Q: What does vdW-DF-cx give for rock-salt LaS (space group Fm-3m)?
A: The E<sub>form</sub> is -2.3 eV per atom.
As measured, LaS (Fm-3m) has a formation enthalpy of -455 kJ/mol (298 K, thermochemical tables).

Task: estimate the revPBE result for CdI2-type GeI<sub>2</sub> (remark: it relaxed far from the starting structure).
Answer: calculated bandgap energy 2.1 eV
Measurements on GeI2 (P-3m1) find a band gap of 2.59 eV (optical measurement).

Task: estimate the LAK result for Ga<sub>3</sub>Rh (space group P4<sub>2</sub>/mnm).
Answer: atomic volume 18 Å³ per atom
In experiments on Ga3Rh (Cmc21), the volume is 15.56 Å³/atom (diffraction).

Task: estimate the RPBE result for Ru2TiSi (space group Fm-3m).
Answer: atomic volume 14 Å³ per atom

Q: What does BLYP give for Mn<sub>3</sub>Sm<sub>2</sub>Sb<sub>4</sub>S<sub>12</sub> (space group C2/m) (remark: 4f moments left out)?
A: The spin moment at the Mn site is 4.21 μB.

Task: estimate the vdW-DF2 result for matlockite-type BaClF.
Answer: elastic constant C<sub>33</sub> 61.6 GPa, elastic constant C<sub>44</sub> 18.7 GPa and elastic constant C<sub>66</sub> 22.5 GPa
As measured, BaClF (P4/nmm) has a C33 of 65.6 GPa (sound velocities), a C44 of 20.4 GPa (sound velocities) and a C66 of 23.8 GPa (sound velocities).

Q: What does HSEsol give for CuBaSeF (space group P4/nmm)?
A: The E<sub>form</sub> is -2.3 eV per atom.

Task: estimate the PBE0 result for gahnite (Al<sub>2</sub>ZnO<sub>4</sub>).
Answer: shear modulus (isotropic average) 111 GPa, tensile modulus (isotropic) 283 GPa, ν (polycrystalline) 0.278, elastic constant C<sub>11</sub> 305 GPa, elastic constant C<sub>12</sub> 165 GPa and elastic constant C<sub>13</sub> 165 GPa
In the lab, it shows a shear modulus of 95.1 GPa (gahnite, Voigt-Reuss-Hill average, Brillouin scattering), a Young's modulus of 242 GPa (spinel, ceramic, fully dense), a C11 of 295 GPa (spinel, single crystal, 298 K, Brillouin scattering) and a C12 of 163 GPa (spinel, single crystal, 298 K, Brillouin scattering).

Task: estimate the B3LYP result for chalcopyrite-type ZnSiP<sub>2</sub>.
Answer: lattice parameter a 5.463 angstrom and unit-cell parameter c 10.585 angstrom
In the lab, ZnSiP2 (I-42d) shows a = 5.399, c = 10.45 Å (chalcopyrite, single crystal X-ray diffraction).

Q: What does B3LYP give for RbTiO<sub>5</sub>P (space group Pna2<sub>1</sub>)?
A: The elastic constant C<sub>33</sub> is 152 GPa, the elastic constant C<sub>44</sub> is 53.8 GPa and the elastic constant C<sub>66</sub> is 46.8 GPa.

Q: What does RPBE give for rock-salt NbC (space group Fm-3m)?
A: The E<sub>form</sub> is -0.5 eV per atom.
As measured, NbC (Fm-3m) has a formation enthalpy of -141.4 kJ/mol, or -0.7328 eV/atom (cubic, 298 K).

Q: What does PBE+U give for CaWO4 (space group I41/a) (remark: of the electrons alone, at long wavelengths)?
A: The refractive index (RI) is 1.93 and the birefringence is 0.0138.
In experiments on it, the refractive index is 1.9263 (tetragonal, at 589 nm, 302 K) and the size of the birefringence is 0.016 (scheelite, at 589 nm, natural).

Q: What does HSEsol give for dimorphite (As<sub>4</sub>S<sub>3</sub>) (space group Pnma)?
A: The lattice parameter a is 9.130 angstrom, the length of lattice vector b is 8.045 angstrom and the unit-cell parameter c is 10.369 angstrom.
As measured, it has a = 11.21, b = 9.9, c = 6.58 Å (diffraction, on the paper's own axes).

Task: estimate the revPBE+D3 result for orthorhombic BaI<sub>2</sub> (space group Pnma).
Answer: atomic volume 41 Å³ per atom
Experiment gives it a volume of 42.18 Å³/atom (diffraction).

Task: estimate the r²SCAN0 result for Y2Mo4O15 (space group P21/c) (on the r2SCAN structure).
Answer: calculated E<sub>g</sub> (direct) 5.90 eV

Q: What does vdW-DF2 give for C15 ScAl2 (space group Fd-3m)?
A: The E<sub>form</sub> is -0.5 eV per atom.
In the lab, it shows a formation enthalpy of -141.6 kJ/mol (reaction calorimetry).

Q: What does DFT-LDA give for A15 Nb<sub>3</sub>Ge?
A: The E<sub>form</sub> is -0.3 eV per atom.

Q: What does r2SCAN meta-GGA give for Mg<sub>7</sub>Si<sub>4</sub>O<sub>16</sub>H<sub>2</sub> (space group C2)?
A: The lattice parameter a is 10.192 angstrom, the length of lattice vector b is 11.598 angstrom, the unit-cell parameter c is 5.668 angstrom and the β angle is 126.40 °.

Q: What does HSE06 with spin-orbit coupling give for 1T-ZrS<sub>2</sub> (geometry from r2SCAN plus rVV10 nonlocal correlation)?
A: The calculated E<sub>g</sub> (direct) is 2.37 eV.

Task: estimate the vdW-DF-cx result for B2 TlCl.
Answer: elastic constant C<sub>33</sub> 47.7 GPa, elastic constant C<sub>44</sub> 12.1 GPa and elastic constant C<sub>66</sub> 12.1 GPa
When it is measured, the C44 is 7.6 GPa (single crystal).

Task: estimate the r²SCAN+rVV10 result for GaV4S8 (space group F-43m).
Answer: bulk modulus B 86 GPa
Measurements on it find a bulk modulus of 116.3 GPa (single crystal, 295 K, single-crystal synchrotron X-ray diffraction in a diamond anvil cell).

Q: What does revPBE give for Cr3Si (space group Pm-3n)?
A: The atomic volume is 12 Å³ per atom.
In experiments on Cr3Si (Pm-3n), the volume is 11.81 Å³/atom (diffraction).

Task: estimate the r2SCAN meta-GGA result for matlockite-type PbBrF.
Answer: atomic volume 23 Å³ per atom
As measured, PbBrF (P4/nmm) has a volume of 22.10 Å³/atom (diffraction).

Q: What does vdW-DF3-opt2 give for MnP-type PtGe (space group Pnma)?
A: The lattice parameter a is 5.799 angstrom, the length of lattice vector b is 3.730 angstrom and the unit-cell parameter c is 6.132 angstrom.
In experiments on it, a = 5.75, b = 3.72, c = 6.11 Å (powder, X-ray diffraction, on the paper's own axes).

Task: estimate the HSE06 hybrid DFT result for In<sub>2</sub>Li<sub>2</sub>SiS<sub>6</sub> (space group Cc).
Answer: lattice parameter a 12.188 angstrom, length of lattice vector b 7.101 angstrom, unit-cell parameter c 12.159 angstrom and β angle 109.95 °
As measured, it has a = 12.074, b = 7.022, c = 12.08 Å (single crystal, 296 K, single-crystal diffraction, on the paper's own axes).

Q: What does r²SCAN+rVV10 give for α-Bi<sub>2</sub>O<sub>3</sub>?
A: The cohesive energy (E<sub>c</sub>) is 4.07 eV per atom.
Experiment gives it a cohesive energy of 1735.6 kJ/mol, or 3.5977 eV per atom (298.15 K, enthalpy of atomisation at 298 K).

Task: estimate the B3LYP result for Ga<sub>3</sub>Nb<sub>5</sub> (space group I4/mcm).
Answer: E<sub>form</sub> -0.4 eV per atom
Experimentally, Ga3Nb5 (I4/mcm) has a formation enthalpy of -212 kJ/mol (powder, high-temperature direct synthesis calorimetry).

Task: estimate the r²SCAN+D4 result for orthorhombic perovskite ScSmO<sub>3</sub>.
Answer: lattice parameter a 5.760 angstrom, length of lattice vector b 7.946 angstrom and unit-cell parameter c 5.501 angstrom
Experiment gives it a = 5.759, b = 7.963, c = 5.528 Å (orthorhombic perovskite, Pnma setting, powder X-ray diffraction, on the paper's own axes).

Task: estimate the r²SCAN+rVV10 result for Zn2Mo3O8 (space group P63mc).
Answer: E<sub>form</sub> -2.0 eV per atom

Q: What does optB86b-vdW give for β-Ga2O3 (space group C2/m)?
A: The elastic constant C<sub>33</sub> is 315 GPa, the elastic constant C<sub>44</sub> is 50.0 GPa and the elastic constant C<sub>66</sub> is 89.9 GPa.

Task: estimate the OFR2 result for skutterudite CoP<sub>3</sub>.
Answer: bulk modulus B 159 GPa
In experiments on it, the bulk modulus is 152 GPa (skutterudite).

Task: estimate the HSEsol result for Al<sub>2</sub>SrO<sub>4</sub> (space group P2<sub>1</sub>).
Answer: atomic volume 13 Å³ per atom
Measurements on it find a volume of 13.71 Å³/atom (diffraction).